First-principles data

In the lab, unstrained K2Te (Fm-3m) shows a volume of 45.15 Å³/atom (diffraction). DFT (r2SCAN) predicts that K2Te (space group Fm-3m) (-2% biaxial strain in the (001) plane) has a volume of 44.6 Å³/atom.

PET-OMAD-S (machine-learned potential) predicts that ordered Sn$_{0.5}$Ge$_{0.5}$ (space group P6$_3$mc) has a volume of 28.5 Å³/atom.